DFT results

* NaCO3 (space group R-3c): r2SCAN reflectance (589 nm) 24.32 %, refractive index at 589 nm 1.714, imaginary part of the refractive index at 589 nm 1.301, refractive index at 193 nm 1.399, imaginary part of the refractive index at 193 nm 0.000 [observed: NaCO3 (phase not stated): refractive index 1.458 (single crystal, middle principal value, immersion)]
* tetragonal MgZn3Se4 (space group P-4m2): r2SCAN (remark: doubtful: two programs disagree under PBEsol) birefringence (ne − no) -0.029
* tetragonal HfZrTa2Ge2 (space group I4mm): r²SCAN+SOC D(E) averaged from about 0.2 eV below to about 0.2 eV above EF 0.412 states/eV per atom
* L12 Pt3In (space group Pm-3m), +1.6% biaxial strain in the (111) plane: r²SCAN-L cell volume per atom 16.9 Å3/atom [observed: unstrained Pt3In (Pm-3m): volume 15.86 Å³/atom (diffraction)]